## CaCoAuAl9 (space group P-6m2), Ga dopant on an Al site (GaAl) (10-fold site), 1-in-18 replacement
GGA-PBEsol results
a: 8.040 angstrom
c-axis length: 3.874 angstrom
average bond length at the dopant site (10 nearest neighbors): 2.802 angstrom
relative change in volume per atom: -0.188 %

## NaC (space group I41/acd)
GGA-PBEsol results
a: 6.718 angstrom
c-axis length: 12.50 angstrom
crystal density: 1.649 g/cm³
⟨dNN⟩: 1.927 angstrom
shortest nearest-neighbor distance: 1.262 angstrom
observed: a = 6.778, c = 12.74 Å (298 K, powder X-ray diffraction), density = 1.575 g/cm³ (tetragonal)